Simulation summary

Calculations on cubic MgCa₃Te₄ (space group P-43m, #215) with DFT-PBEsol yield a volume of 40.6 Å³/atom.
Calculations on cubic V₄MoSc (space group F-43m, #216) with DFT-PBEsol (remark: doubtful: the average over energy may be far from the value at the Fermi level itself, and can even change the other way) yield a density of states within about 0.2 eV of the Fermi level of 1.847 states/eV per atom.
With PET-OMat-S (machine-learned potential), we obtain for rhombohedral AlGa₄P₂As₃ (space group R3m, #160) a shear modulus (Hill average) of 41.67 GPa, a Young's modulus (Hill average) of 103.3 GPa, an elastic constant C11 of 128.9 GPa, an elastic constant C12 of 39.05 GPa, an elastic constant C13 of 30.37 GPa and an elastic constant C33 of 138.7 GPa.
Calculations on cubic RhRuTiGe (space group F-43m, #216) with MACE-MPA-0 (machine-learned potential) (remark: doubtful: the cell is unstable against strain in DFT) yield a bulk modulus of 230 GPa.
With DFT (LDA), we obtain for triclinic Zn₂Au₈ScHf (space group P-1, #2) (external pressure of 4.5 GPa) a calculated band gap of 0.00 eV.
With hybrid DFT (HSE06), we obtain for hexagonal GaNi₂Sb (space group P-6m2, #187) a bulk modulus of 133 GPa.
Calculations on In4Sn3Pb (space group C222) with DFT-PBEsol yield a density of 7.975 g/cm³, a mean distance to the nearest neighbour of 3.305 Å, a mean distance from Sn to its 12 nearest neighbours of 3.349 Å and a mean distance from Pb to its 12 nearest neighbours of 3.369 Å.
Calculations on orthorhombic magnesium sulfate (space group Pmn2₁, #31) with DFT-PBEsol yield a volume of 10.7 Å³/atom. Experimentally, MgSO4 (Pnma) has a volume of 11.35 Å³/atom (293 K, diffraction).